DFT results

aluminum selenide [Cc] was studied in HSE06 hybrid DFT, where its mean atomic volume equals 25 Å^3/atom. Experiment gives it a volume of 24.63 Å³/atom (diffraction).

LiNbO3-type PbZnO$_{3}$ was studied in r2SCAN meta-GGA, where its shear modulus G equals 58 GPa and its Young modulus equals 153 GPa.